Calculated properties

formula, symmetry, system, theory, remark, result, observed
CdZnO2, "P3m1, trigonal", "(11-20) facet, 3.4 Å thin film", DFT-PBE, -, ionization potential (IP) 5.87 eV, -
Ti2NbTa2C5, "R3m, rhombohedral", "substitutional Hf impurity at the Ta site (site 2 of 2), 25% Hf-doped", DFT-PBE, -, lattice parameter a 3.146 Å; lattice parameter c 38.39 Å; average of the 6 shortest interatomic distances from the doping site 2.279 Å; relative change in mean atomic volume 1.128 %, -
alpha-cristobalite SiO2, P41212, "(100) surface, 5.1 Å film", PBE0@PBE, -, theoretical Eg^dir 8.378 eV, "bulk SiO2 (P42/mnm): optical gap = 8.75 eV (single crystal, 290 K, optical absorption threshold)"
β-MgCl2, "P-3m1, trigonal", "two-dimensional (2D) nanosheet, 4-layer stack", DFT (LDA), -, conduction-band effective mass 0.34 m_0, -
ZrSiTe, P4/nmm, "(100) surface, 5.5 Å film", rSCAN, doubtful: it includes the strain energy of another functional's geometry, surface energy σ 1.52 J/m^2, -
trigonal BaSi2, -, "(11-20) facet, 10.1 Å thin film", PET-OMat-S (machine-learned potential), -, surface energy σ 0.44 J/m^2, -
LaScO3, "P21/m, monoclinic", -, RPBE, -, conduction-band effective mass 0.85 m_0, -
MoRu, "P-6m2, hexagonal", "substitutional Cu impurity at the Ru site, sublattice concentration 1/18", DFT-PBE, -, lattice parameter a 2.761 Å; lattice parameter c 4.447 Å; average of the 12 shortest interatomic distances from the doping site 2.757 Å; relative change in mean atomic volume -0.243 %, -
SrCd2P2, -, "film, in (0001) orientation,, approximately 15 Å thick, indexed in the ordered unit cell, with Zn on the outermost Cd sites", HSE06@PBE, -, theoretical Eg^dir 1.157 eV, -
TlPbI3, Cmcm, "(110) surface, 8.7 Å film", DFT-PBEsol, -, electron affinity χ 3.46 eV, -
Mo2AsP, "Pmc21, orthorhombic", -, DFT-PBE, -, bulk modulus B 180 GPa, -
Pb4Te3Se, -, two-dimensional (2D) nanosheet, DFT (r2SCAN), -, electron affinity χ 3.36 eV, -
NiIBr, R3m, "sheet, 2 layers", rev-vdW-DF2, doubtful, work function Φ 5.00 eV, -
Al5P3As2, Imm2, "(100) surface, 5.9 Å film", PBE+D3(BJ), -, electron affinity χ 5.04 eV, -
TiVSi4, "P21/m, monoclinic", "substitutional Mo impurity at the vanadium site, sublattice concentration 1/4", DFT-PBE, -, density of electronic states g(E) within roughly 0.4 eV on either side of the Fermi level 0.497 states/eV per atom, -
AlSb, -, sheet, DFT-PBEsol, -, work function Φ 4.11 eV, -
pyrite-type IrO2, -, "substitutional Fe impurity at the Ir site, sublattice concentration 1/8", DFT-PBEsol, -, density of electronic states g(E) within roughly 0.4 eV on either side of the Fermi level 0.588 states/eV per atom; spin polarisation in the vicinity of the Fermi level 2.48 %; net magnetic moment of the simulation cell (spin only) 2.273 Bohr magnetons; highest spin magnetic moment among all atomic sites 1.331 Bohr magnetons, -
rock-salt MgSe, Fm-3m, "(001) surface, 10.9 Å film", DFT (r2SCAN), -, surface energy σ 0.39 J/m^2, -
SrCdSnH2, "P3m1, trigonal", "(11-20) facet, 14.2 Å thin film", DFT-PBEsol, -, electron affinity χ 3.88 eV, -
6H-ZnS, -, "(10-10) facet, 7.7 Å thin film", DFT (LDA), -, ionization potential (IP) 5.04 eV, ZnS (phase not stated): ionisation energy = 7.5 eV
Mn3Se2Te, "P-3m1, trigonal", "substitutional Bi impurity at the Te site, sublattice concentration 1/6", DFT (LDA), doubtful: it includes the strain energy of another functional's geometry, ΔE_sub 1.31 eV, -
MnFeGe4, "I422, tetragonal", "(100) facet, 11.7 Å thin film", PET-OMat-S (machine-learned potential), -, surface energy σ 1.27 J/m^2, -
Al3GaAs4, P-43m, "Be substituting for Ga, 1 in 4", PET-MAD-S 1.6+D3(BJ) (machine-learned potential), -, ΔE_sub 0.62 eV, -
LaI3, "R-3, rhombohedral", -, DFT (LDA), -, theoretical Eg 2.67 eV, LaI3 (Cmcm): band gap = 3.3 eV